LDA run on S3Sb2 [R-3m, No. 166], (0001) in-plane biaxial strain of +1.5% finished: volume = 23.3 Å³ per atom [lab value: unstrained S3Sb2 (Pnma): volume = 24.38 Å³/atom (293 K, diffraction)]
PBE+D3(BJ) run on Hf3ZrSe8 [C2/m] finished: volume = 24.2 Å³ per atom
PBEsol run on Cd2CsKN4Y2 [I-42m, No. 121], (001) in-plane biaxial strain of +1.6% finished: volume = 23.7 Å³ per atom
PBEsol run on ZrSi [Cmmm] finished: volume = 17.6 Å³ per atom [lab value: ZrSi (Cmcm): volume = 17.49 Å³/atom (diffraction)]
rev-vdW-DF2 run on NaO3P [R3m, No. 160] finished: volume = 14.5 Å³ per atom [lab value: NaO3P (P21/c): volume = 13.00 Å³/atom (diffraction)]
PBEsol run on As2Ga3P [P3m1, No. 156] finished: volume = 21.8 Å³ per atom
PBEsol run on CoFeMn2 [Pmm2, No. 25], uniaxially strained by +2% along [001] (remark: doubtful) finished: volume = 10.1 Å³ per atom
PBEsol run on Ba3HfO9Ti2 [P4/mmm, No. 123] finished: volume = 13.2 Å³ per atom
r2SCAN run on Al3CoTaTi [Amm2, No. 38], (010) in-plane biaxial strain of +1.5% finished: volume = 14.9 Å³ per atom
SevenNet-l3i5 (machine-learned potential) run on BaO6SnSrTi [Pmm2, No. 25] finished: volume = 13.6 Å³ per atom
r2SCAN run on ordered InSb0.5As0.5 [I-42m, No. 121] finished: volume = 31.7 Å³ per atom
PET-OMat-S+D3(BJ) (machine-learned potential) run on GeS2 [Ibam, No. 72], (001) in-plane biaxial strain of +1.2% (remark: doubtful: it relaxed to a cell whose proportions differ from the given one's by over 8%) finished: volume = 26.3 Å³ per atom [lab value: unstrained GeS2 (I-42d): volume = 22.88 Å³/atom (diffraction)]